First-principles data

| crystal | space group | case | functional | remark | result | lab value |
|---|---|---|---|---|---|---|
| ZnCdSn2O6 | R3, no. 146 | - | MACE-MPA-0 (machine-learned potential) | - | V/N 12.7 Å³ per atom | - |
| NbV3O8 | Cmmm, no. 65 | - | SevenNet-l3i5 (machine-learned potential) | without LO-TO splitting | ω_max(Γ) 768 cm⁻¹ | - |
| wurtzite CdSe | P63mc | +2% uniaxial strain along [0001] | PBEsol0 | - | calculated bandgap energy 1.85 eV | unstrained CdSe (P63mc): band gap = 1.74 eV (300 K) |
| Co3TlN | Pm-3m, no. 221 | spins alternating (111) planes | PBE | - | average DOS within approximately ±0.4 eV of the Fermi level 1.125 states/eV per atom; largest local spin magnetic moment μ_spin 0.686 μB; energy difference ΔE relative to the calculation started from ferromagnetic (FM) order 46.25 meV per Co atom | - |
| calcium zirconate | Pnma, no. 62 | - | r²SCAN | - | harmonic mean of the directional hole effective masses 1.610 mₑ | - |
| calcite-type scandium borate | - | - | PET-OMat-S (machine-learned potential) | - | bulk modulus B 158 GPa | bulk modulus = 166 GPa (synchrotron powder XRD in a diamond anvil cell at room temperature) |
| scandium niobate | P-4m2, no. 115 | at 8 GPa | PET-OMat-S+D3(BJ) (machine-learned potential) | - | V/N 10.3 Å³ per atom | - |
| D022 NbPd3 | - | - | PBE | - | average DOS within approximately ±0.2 eV of the Fermi level 0.494 states/eV per atom; mean magnitude of the group velocity on the Fermi surface 4.424 10⁵ m/s | - |
| Y3In5N8 | Cmm2, no. 35 | - | LDA | - | unit-cell edge length a 6.646 Å; cell parameter along the b axis 9.459 Å; c 6.545 Å; crystal density 7.692 g/cm3; average nearest-neighbor distance 2.307 Å; smallest first-neighbour distance of nitrogen 2.252 Å | - |
| antifluorite lithium telluride | - | +2.25% uniaxial strain along [001] | PBEsol+D3(BJ) | - | strain-induced change in total energy 1.307 meV per atom; stress along the uniaxial loading direction (positive for tension) 0.878 GPa | - |
| AuAg3Sn4 | C2/m | - | PBEsol | - | V/N 22.5 Å³ per atom | - |
| AlV3O6 | R3, no. 146 | +1.2% uniaxial strain along [0001] | SevenNet-0 (machine-learned potential) | - | strain-induced change in total energy 0.716 meV per atom; stress along the uniaxial loading direction (positive for tension) 1.900 GPa | - |